First-principles data

Ba2UO2I2F4 in I4/mmm / r²SCAN / magnetic moment 0.00 μB per atom
Cs2PdI2Br4 in I4/mmm / r²SCAN+rVV10 / volume 35.0 Å³ per atom; vs experimental value: volume 36.38 Å³/atom (diffraction)
MgHg2ZnS4 in P-4m2 / DD-r²SCANH with spin-orbit coupling / calculated band gap 2.11 eV
Zr<sub>2</sub>CuSb<sub>3</sub> in P-4m2, compare: mixture / RPBE against the same mixture / energy in RPBE above the mixture of its competing phases 49 meV per atom
Ba<sub>2</sub>ZnAs<sub>2</sub> in Ibam / a calculation of effective masses (r²SCAN on HSE06's structure, without spin-orbit coupling) / hole mass in the lightest direction 0.26 mₑ / hole mass in the heaviest direction 1.86 mₑ / holes' distance to the next band at their edge 0.23 eV / electrons' least distance to the next band, among the states near their edge 0.05 eV / holes' least distance to the next band, among the states near their edge 0.00 eV / mean mass of the heavier carrier in r2SCAN 0.60 mₑ
CaPbO<sub>2</sub> in C2/c / r²SCAN / formation energy -2.11 eV per atom
gamma2′-AuCd / r²SCAN+rVV10 / density 13.94 g/cm³ / energy above competing phases -14 meV/atom / cohesive energy 2.79 eV/atom / states at Fermi level 0.25 per eV per atom; vs experimental value: AuCd (trigonal, P31m): density 14.02 g/cm³ (298 K, X-ray density, X-ray diffraction)
Mg<sub>3</sub>Cu<sub>2</sub>Sn<sub>3</sub> in P3m1 / r²SCAN, for the best-conducting or the mean polarisation / energy of the lowest plasmon for the best-conducting or the mean polarisation 2.27 eV
LaPd<sub>2</sub>H<sub>2</sub> in P6/mmm / PBEsol with the coupling to phonons / Sommerfeld coefficient γ 5.88 mJ/(mol K²)
DyOBr in P4/nmm / r²SCAN+D4 / formation energy -3.30 eV per atom
Rh<sub>2</sub>Be in I4/mcm / GGA-PBEsol / magnetic moment 0.00 μB per atom
RbIn<sub>4</sub>Br<sub>5</sub> in R-3m / HSE / calculated band gap 1.96 eV